Simulation summary

Ag1 Li2 Pb1 (space group No. 216)
functional: PET-OMAD-S (machine-learned potential)
mean atomic volume: 18.3 A^3/atom
observed: volume = 18.61 Å³/atom (diffraction)

BSCCO-2212 (Bi2Sr2CaCu2O8) (space group No. 139)
functional: PBE+D3(BJ)
cell parameter a: 3.724 Å
c-axis length: 30.97 Å
density ρ: 6.869 g/cm3
average nearest-neighbour interatomic distance: 2.154 Å
min. Bi–1NN distance: 2.054 Å
maximum first-shell bond length around bismuth: 2.054 Å
observed: a = 3.836 Å, density = 6.4 g/cm³ (2212)

Zr2AlC MAX phase (space group No. 194), (0001) in-plane biaxial strain of -3%
functional: MACE-MPA-0 (machine-learned potential)
mean atomic volume: 16.5 A^3/atom

Hf2Zr3Pb (space group P-6m2)
functional: GGA-PBE
near-Fermi-level density of states (DOS, window half-width ≈ 0.2 eV): 0.755 states/eV per atom

Bi2 O6 Pb1 Sn1 (space group No. 155), external pressure of 5 GPa
functional: mBJ
calculated bandgap energy: 1.45 eV

Al1 C2 Cu1 O6 (space group No. 148)
functional: WC
formation energy from the elements: -1.68 eV atom⁻¹

sinoite (disilicon dinitride oxide), external pressure of 5 GPa
functional: revPBE+D3
orientationally averaged effective hole mass (harmonic average): 3.485 m₀

CdI2-type hafnium diselenide, (0001) in-plane biaxial strain of -1.5%
functional: rev-vdW-DF2
energy relative to the unstrained structure: 5.187 meV/atom
average of the two in-plane principal stresses (tension taken as positive): -2.251 GPa